Calculated properties

Within DFT (PBEsol), orthorhombic Co2Hf4NiPd (Pmm2) is found to have a cell volume per atom of 16 Å^3/atom.
Within DFT (r2SCAN), tetragonal Be2P4PbSn (I-4) is found to have a cell volume per atom of 20 Å^3/atom.
Experimentally, unstrained V3Se4 (C2/m) has a volume of 18.24 Å³/atom (diffraction). V3Se4 (P-1) (-1.5% uniaxial strain along [001]) was studied in DFT (r2SCAN) (remark: doubtful: it relaxed to a cell whose proportions differ from the given one's by over 8%), where its cell volume per atom equals 19 Å^3/atom.
As measured, unstrained C4Cl4S3 (P-1) has a volume of 21.18 Å³/atom (180 K, diffraction). Within r2SCAN+D3(BJ), triclinic C4Cl4S3 (P-1) (+1.5% biaxial strain in the (001) plane) is found to have a cell volume per atom of 21 Å^3/atom.
orthorhombic Ni8VW (Pmmm) was studied in DFT (r2SCAN), where its cell volume per atom equals 11 Å^3/atom.
As measured, SiS2 (I-42d) has a volume of 21.34 Å³/atom (diffraction). HP2-silicon disulfide was studied in DFT (PBEsol), where its cell volume per atom equals 22 Å^3/atom.
hexagonal germanium carbide (P63/mmc) (-1.2% uniaxial strain along [0001]) was studied in r2SCAN+rVV10, where its cell volume per atom equals 16 Å^3/atom.
Within PET-OMat-S (machine-learned potential), PbSnTe2 (Pmmm) is found to have a cell volume per atom of 34 Å^3/atom.
monoclinic AlCsS2 (C2/c) was studied in DFT (PBEsol), where its cell volume per atom equals 30 Å^3/atom.
tetragonal Ba2FeNPt (P4/mmm) (at 4 GPa) was studied in DFT (r2SCAN), where its cell volume per atom equals 22 Å^3/atom.
When unstrained Mo2FeB2 (P4/mbm) is measured, the volume is 10.60 Å³/atom (diffraction). Mo2FeB2 (P4/mbm) (+1.6% biaxial strain in the (110) plane) was studied in DFT (PBEsol), where its cell volume per atom equals 10 Å^3/atom.
triclinic BaRb2S4Zn2 (P-1) (P-1 order with 50% unlike pairs) was studied in PET-MAD-S 1.6 (machine-learned potential), where its cell volume per atom equals 28 Å^3/atom.
Within DFT (r2SCAN), rhombohedral C5Mo2Ti2W (R3m) is found to have a cell volume per atom of 10 Å^3/atom.
Within DFT (r2SCAN), BaPbBi2 (Cmcm) is found to have a cell volume per atom of 37 Å^3/atom.
Within rVV10, monoclinic C26H16Te2 (P21/c) is found to have a cell volume per atom of 11 Å^3/atom.
In experiments on AsS (C2/c) at ambient pressure, the volume is 25.08 Å³/atom (diffraction). monoclinic arsenic monosulfide (C2/c) (at 3 GPa) was studied in r2SCAN+D3(BJ), where its cell volume per atom equals 22 Å^3/atom.